Computed values

Crystal  Space group  System  experiment  Theory  Result
cuprostibite (dicopper antimonide)  -  -  volume = 16.28 Å³/atom (diffraction)  PBEsol  average volume per atom 15.8 Å^3/atom
orthorhombic MoGeSi  Pnma  +1.2% biaxial strain in the (001) plane  -  PET-MAD-S 1.6 (machine-learned potential)  energy relative to the unstrained structure 5.627 meV per atom; direction-averaged in-plane stress σip (positive for tension) 4.934 GPa